Calculated properties

1. rutile TiO₂ in P4₂/mnm, No. 136, under biaxial strain of +1.5% in the (001) plane: B3LYP calculated band gap E_g 3.7 eV; vs measured: unstrained TiO2 (rutile, P42/mnm): band gap = 3.02 eV (direct)
2. rock-salt AgCl in Fm3̄m, No. 225, under biaxial strain of -3% in the (110) plane: GGA-PBEsol calculated band gap E_g 0.6 eV; vs measured: unstrained AgCl (Fm-3m): band gap = 3.25 eV
3. AgCu2Al in F-43m: LDA (VWN) calculated band gap E_g 0.0 eV
4. rhombohedral KNbO₃: HSE06@PBE calculated band gap E_g 4.0 eV